Computed values

compound; symmetry; theory; remark; atomic volume [Å3/atom]; experimental value
InGaN₂; P3m1, trigonal; DFT-PBEsol; -; 13; -
NbWGeSi₃; Amm2, orthorhombic; DFT-PBEsol; -; 14; -
Hf3TiO8; I-42m; MACE-MPA-0 (machine-learned potential); -; 11; -
Cd₄SSeTe₂; Cm, monoclinic; DFT-PBEsol; -; 30; -
CoNiAl₂; Pmm2, orthorhombic; DFT-PBE; -; 12; -
Nb₃W₃C₅; Cm, monoclinic; PET-OMAD-S (machine-learned potential); -; 11; -
Ta3NbO10; Pm; DFT-PBEsol; -; 14; -
K₂Bi₃Pb; R-3m, rhombohedral; DFT-PBEsol; -; 35; -
MgCd₃O₄; Amm2, orthorhombic; MACE-MPA-0 (machine-learned potential); -; 16; -
SiO₂; I-4, tetragonal; MACE-MPA-0 (machine-learned potential); doubtful; 17; SiO2 (P3221): volume 12.58 Å³/atom (298 K, diffraction)
SnGe₃O₈; P2, monoclinic; DFT-PBEsol; -; 10; -
PtSTe; P-3m1, trigonal; PBE+D3(BJ); -; 20; -
In₃Al₃Sb₃PAs₂; Cm, monoclinic; DFT-PBE; -; 29; -
NbPS; Immm, orthorhombic; DFT-PBE; -; 16; volume 16.08 Å³/atom (diffraction)
cubic PdSe₂; -; DFT-PBE; -; 21; PdSe2 (Pbca): volume 21.20 Å³/atom (diffraction)
BaPtSb; P-6m2, hexagonal; DFT-PBEsol; -; 29; -
Na₃Li₂ReO₆; C2, monoclinic; DFT-PBEsol; -; 11; -
CdP₂; I4₁22, tetragonal; PET-OMAD-S (machine-learned potential); -; 22; CdP2 (Pna21): volume 23.07 Å³/atom (diffraction)
CsTlBi2O4; C2; DFT (LDA); doubtful: it relaxed to a cell whose proportions differ from the given one's by over 8%; 22; -
zinc-blende ScN; F-43m, cubic; DFT (r2SCAN); -; 15; ScN (Fm-3m): volume 10.94 Å³/atom (diffraction)
TaVN₂; P-6, hexagonal; DFT-PBE; -; 10; -
PtPb₄; P4/nbm, tetragonal; PET-MAD-S 1.6 (machine-learned potential); -; 28; volume 26.55 Å³/atom (diffraction)
Fe₃Si; Fm-3m, cubic; MACE-MPA-0 (machine-learned potential); -; 11; volume 11.34 Å³/atom (diffraction)
TiVO₄; P-42₁m, tetragonal; DFT-PBEsol; -; 10; -
WRu; Amm2; DFT-PBEsol; -; 15; -
PtPd; C2/m; EAM (force field); -; 15; -
zinc-blende SiGe; -; DFT (LDA); -; 21; -
SnGe₂Si₅; Cm, monoclinic; MACE-MPA-0 (machine-learned potential); -; 23; -
Hg4ZnSe5; R3m; Stillinger-Weber (force field); -; 27; -
alpha-CdSO₄; Pmn2₁, orthorhombic; SevenNet-l3i5 (machine-learned potential); -; 13; volume 12.12 Å³/atom (diffraction)
GaAlP₂; R3m, rhombohedral; PET-OMAD-S (machine-learned potential); -; 20; -
Hg4Zn2S3Te3; Pm; Stillinger-Weber (force field); -; 27; -